Computed values

| formula | space group | case | functional | cell volume per atom [Å³/atom] | expt. |
|---|---|---|---|---|---|
| Y2PdZn16 | R3m | - | r2SCAN | 15.5 | - |
| Ba2MgIr2 | Immm | - | r2SCAN+rVV10 | 25.7 | - |
| CsNaSr6Nb16O32 | Pm | - | r2SCANh | 13.8 | - |
| A15 V3Ge | Pm-3n | - | r2SCAN | 13.3 | volume 13.65 Å³/atom (diffraction) |
| Al2SnS4 | Pccn | - | r2SCAN+rVV10 | 23.1 | - |
| Zn2Sc3In5Sn2O18 | P-1 | - | r2SCAN | 12.5 | - |
| Co2CrN3 | Imm2 | - | r2SCAN | 10.0 | - |
| Sc2Al2Si11C11O6 | P3m1 | - | r2SCAN+rVV10 | 10.5 | - |
| Li2ZrO3 | Cmmm | - | r2SCAN | 10.7 | - |
| PbF3 | Pmn21 | - | HSE06+D3 | 14.2 | - |
| ordered Fe3Sn0.5Si0.5 | P4/mmm | - | r2SCAN | 12.6 | - |
| Nb3Ge5As | C2 | - | r2SCAN+rVV10 | 16.1 | - |
| SrAlTaO5 | C2/c | - | r2SCAN | 13.3 | - |
| CdCN2 | R-3m | - | HSEsol | 12.9 | volume 13.10 Å³/atom (diffraction) |
| Ac3BC2N | Cmcm | - | r2SCAN | 19.9 | - |
| PbCu16Ga16Se16S15 | P2 | - | r2SCANh | 20.4 | - |
| Bi2Zn3S6 | I-43m | - | r2SCAN+rVV10 | 25.4 | - |
| Fe6Co4AuGa | P4/mmm | - | r2SCAN | 12.2 | - |
| Sr2Zr5N8 | Cm | - | r2SCAN | 14.7 | - |
| CaPd7 | P63/mmc | - | r2SCAN | 15.8 | - |
| NaPb6GdTh8Cl48 | P-3 | - | r2SCAN+rVV10 | 30.7 | - |
| SrCaLaIn5As6 | P3m1 | - | r2SCAN+rVV10 | 27.8 | - |
| SrCa2B12O21 | Pm | - | r2SCAN | 8.2 | - |
| Mg7Ti10N18 | C2 | - | r2SCAN | 10.0 | - |
| MgNiIr5CdB2 | Cmmm | - | r2SCAN | 12.9 | - |
| NaSm63 | Fm-3m | no spin | r2SCAN | 34.0 | - |
| TbSiSe3 | R-3 | - | r2SCAN | 28.2 | - |
| Ni6IrZn3Ga2 | P1 | - | r2SCAN | 11.9 | - |
| CuVO3 | R3c | no spin | r2SCAN+U | 9.9 | - |
| MnSc2O4 | Fd-3m | - | r2SCAN+U | 12.3 | - |
| ScIr2Al | Fm-3m | - | r2SCAN | 14.9 | - |
| CoN | P42/mnm | - | r2SCAN | 10.4 | - |